* anatase-type ZrO₂: PBEsol computed lowest direct band-gap energy E_dir 4.103 eV [experimental value: ZrO2 (monoclinic, P21/c): smallest direct gap 5.3 eV (electron energy loss spectroscopy)]
* C6H6N4O2 in P-1, +1% biaxial strain in the (100) plane: LDA computed lowest direct band-gap energy E_dir 2.290 eV
* Ca₂SnO₄ in Fddd, on the lattice of Sr2SnO4: PBEsol computed lowest direct band-gap energy E_dir 2.235 eV [experimental value: unstrained Ca2SnO4 (Pbam): band gap 5.05 eV]
* α-AgGaO2 in R-3m, +2.25% biaxial strain in the (0001) plane, other dimensions held: HSE06 computed lowest direct band-gap energy E_dir 3.326 eV, strain energy 11.76 meV/atom, direction-averaged in-plane stress σ_ip (positive for tension) 6.848 GPa [experimental value: unstrained AgGaO2 (β, cristobalite structure, Pna21): band gap 2.18 eV]